DFT results

In2N7Sc4Y in C2/m, no. 12, Lu substituting for Sc (site 1 of 2), 8.33% Lu doping; HSE06; calculated width of the largest electronic gap close to EF: 1.938 eV; calculated gap between the highest occupied and lowest unoccupied levels: 1.938 eV
Ca3MnN3 in Cmcm, no. 63, C substituting for N (5-fold site), site fraction 1/12; HSE06; calculated width of the largest electronic gap close to EF: 1.577 eV; calculated gap between the highest occupied and lowest unoccupied levels: 1.577 eV; total magnetic moment per cell: 1 Bohr magnetons; maximum site-projected spin moment: 1.858 Bohr magnetons
Ba2O5Zr2 in P4/mmm, no. 123, Sr substituting for Ba (8-fold site), site fraction 1/8; M06-SX; calculated width of the largest electronic gap close to EF: 2.945 eV
Mg3S5Se3Zn5 in Pm, no. 6, P substituting for Se (site 3 of 3), site fraction 1/6; HSE06 (remark: doubtful: a missing or small moment may come from starting with too little spin, or none); calculated width of the largest electronic gap close to EF: 2.472 eV; total magnetic moment per cell: 0.000 Bohr magnetons; maximum site-projected spin moment: 0.000 Bohr magnetons
C2N4Si in Pn-3m, no. 224, Cu substituting for Si, site fraction 1/4; HSE06; calculated width of the largest electronic gap close to EF: 3.892 eV; calculated gap between the highest occupied and lowest unoccupied levels: 0.443 eV; total magnetic moment per cell: 3 Bohr magnetons; maximum site-projected spin moment: 0.720 Bohr magnetons
gadolinium fluorosulfide (GdSF) in P4/nmm, no. 129, neutral missing S atom, 24 atoms per supercell; HSE06; calculated width of the largest electronic gap close to EF: 1.998 eV; calculated gap between the highest occupied and lowest unoccupied levels: 0.000 eV; vs experimental value: undoped GdSF (P4/nmm): band gap = 2.53 eV (optical absorption edge)
AlBNP in R3m, no. 160; LDA; calculated width of the largest electronic gap close to EF: 0.696 eV; calculated gap between the highest occupied and lowest unoccupied levels: 0.696 eV
Ga4In4SSe7 in Cm, no. 8, neutral S-on-In antisite (site 3 of 4), 48 atoms per supercell; HISS; calculated width of the largest electronic gap close to EF: 0.754 eV; calculated gap between the highest occupied and lowest unoccupied levels: 0.727 eV; total magnetic moment per cell: 1 Bohr magnetons; maximum site-projected spin moment: 0.590 Bohr magnetons
As2Ga5InP4 in Cm, no. 8, neutral missing Ga atom (site 3 of 5), 36 atoms per supercell; PBEsol; calculated width of the largest electronic gap close to EF: 0.649 eV; calculated gap between the highest occupied and lowest unoccupied levels: 0.000 eV
BaCa2ZnSe4 in Cmcm, neutral Zn vacancy, 32-atom cell; EV93; calculated width of the largest electronic gap close to EF: 2.164 eV; calculated gap between the highest occupied and lowest unoccupied levels: 0.000 eV
CdK2O7P2 in C2/c, no. 15, S substituting for O (site 3 of 4), site fraction 1/14; LAK; calculated width of the largest electronic gap close to EF: 3.585 eV; calculated gap between the highest occupied and lowest unoccupied levels: 3.585 eV
AuBaScTe3 in Cmcm, no. 63; DSH; calculated width of the largest electronic gap close to EF: 1.234 eV; calculated gap between the highest occupied and lowest unoccupied levels: 1.234 eV
CdHg2Te3 in Pmm2, no. 25; HSE06; calculated width of the largest electronic gap close to EF: 0.422 eV; calculated gap between the highest occupied and lowest unoccupied levels: 0.422 eV
Al4O7V in Cmcm, no. 63, Ti substituting for vanadium, site fraction 1/4; HSE06; calculated width of the largest electronic gap close to EF: 1.298 eV; calculated gap between the highest occupied and lowest unoccupied levels: 1.298 eV; total magnetic moment per cell: 11 Bohr magnetons; maximum site-projected spin moment: 2.438 Bohr magnetons
SSeSi in Cmmm, no. 65, Sb substituting for Si, site fraction 1/8; rVV10; calculated width of the largest electronic gap close to EF: 0.865 eV; calculated gap between the highest occupied and lowest unoccupied levels: 0.000 eV
CdPb3Sn3Te7 in P1, no. 1; HSE06 (remark: doubtful: the cell may not be fully relaxed); calculated width of the largest electronic gap close to EF: 0.564 eV; calculated gap between the highest occupied and lowest unoccupied levels: 0.564 eV
Ca2SeTe in P4/mmm, no. 123, As substituting for Se, 25% As doping; HSE06; calculated width of the largest electronic gap close to EF: 1.108 eV; calculated gap between the highest occupied and lowest unoccupied levels: 0.000 eV; total magnetic moment per cell: 1 Bohr magnetons
BaCoO7P2 in P-1, no. 2; HSE06; calculated width of the largest electronic gap close to EF: 4.910 eV; maximum site-projected spin moment: 2.686 Bohr magnetons
silica (SiO2) in Cmc21, no. 36; PBEsol+D3(BJ); calculated width of the largest electronic gap close to EF: 5.624 eV; calculated gap between the highest occupied and lowest unoccupied levels: 5.624 eV; vs experimental value: SiO2 (amorphous, fused silica): band gap = 9.0 eV (298 K)
As6BaSr8 in R-3, no. 148, neutral As self-interstitial, 30 atoms per supercell; PBEsol (remark: doubtful: the moment doesn't fit the electron count, so bands are partly filled on this k-mesh); calculated width of the largest electronic gap close to EF: 0.482 eV; calculated gap between the highest occupied and lowest unoccupied levels: 0.000 eV
AlInN2 in Cm, no. 8, neutral missing In atom (site 2 of 3), 32 atoms per supercell; HSE06; calculated width of the largest electronic gap close to EF: 1.274 eV; calculated gap between the highest occupied and lowest unoccupied levels: 1.274 eV; total magnetic moment per cell: 3 Bohr magnetons; maximum site-projected spin moment: 0.667 Bohr magnetons; vs experimental value: Al0.5In0.5N (alloy, wurtzite, P63mc): optical gap = 2.56 eV (film, sputtered on sapphire, degenerate n-type 10^20-10^21 cm-3, Burstein-Moss shifted)
double perovskite LuNbO6Sr2, neutral missing Lu atom, 40 atoms per supercell; MS0; calculated width of the largest electronic gap close to EF: 2.448 eV; calculated gap between the highest occupied and lowest unoccupied levels: 0.141 eV
Al3As6Ga2In in R3, no. 146, Si substituting for As (site 2 of 4), site fraction 1/24; LDA; calculated width of the largest electronic gap close to EF: 0.720 eV; calculated gap between the highest occupied and lowest unoccupied levels: 0.000 eV
AlCa3Na3Sb4 in P63mc, no. 186, neutral missing Na atom, 44 atoms per supercell; LDA; calculated width of the largest electronic gap close to EF: 0.484 eV; calculated gap between the highest occupied and lowest unoccupied levels: 0.000 eV
Hf2N2O in I4/mmm, Cl substituting for O, 1 in 5; PBEsol; calculated width of the largest electronic gap close to EF: 1.591 eV; calculated gap between the highest occupied and lowest unoccupied levels: 0.000 eV
MgZnO2 in Pmma, Hg substituting for Zn (site 1 of 2), 1 in 8; optB86b-vdW; calculated width of the largest electronic gap close to EF: 1.682 eV; calculated gap between the highest occupied and lowest unoccupied levels: 1.682 eV; vs experimental value: MgZnO2 (alloy, P63mc): band gap = 4.5 eV (film)
PbRb2S4Th in P2/m, no. 10, neutral missing S atom (next to 2 Pb, 3 Rb and 1 Th), 32 atoms per supercell; GAM; calculated width of the largest electronic gap close to EF: 1.428 eV; calculated gap between the highest occupied and lowest unoccupied levels: 0.824 eV
InGa3P3Sb in Pmm2, As substituting for Sb, 1 in 4; HSE06; calculated width of the largest electronic gap close to EF: 0.841 eV; calculated gap between the highest occupied and lowest unoccupied levels: 0.841 eV
P10Si7Sr in P1, no. 1; SCAN+rVV10; calculated width of the largest electronic gap close to EF: 0.971 eV; calculated gap between the highest occupied and lowest unoccupied levels: 0.971 eV
strontium orthostannate (Sr2SnO4) in Pbam, no. 55, neutral Sr self-interstitial, 28 atoms per supercell; evGW@r2SCAN (remark: doubtful); calculated width of the largest electronic gap close to EF: 1.634 eV; vs experimental value: undoped Sr2SnO4 (Cmce): optical gap = 4.6 eV (roughly, at an unstated temperature, by optical absorption)
Ba3NiO9Ru2 in P-3m1, no. 164, Co substituting for Ru, site fraction 1/4; HSE06 (remark: not the ground state); calculated width of the largest electronic gap close to EF: 0.662 eV; calculated gap between the highest occupied and lowest unoccupied levels: 0.048 eV; total magnetic moment per cell: 15 Bohr magnetons; maximum site-projected spin moment: 2.881 Bohr magnetons
K2ScBiTe4 in P2/m, As substituting for Te (next to 2 Bi, 3 K and 1 Sc), 1 in 16; HSE06; calculated width of the largest electronic gap close to EF: 2.053 eV; calculated gap between the highest occupied and lowest unoccupied levels: 0.000 eV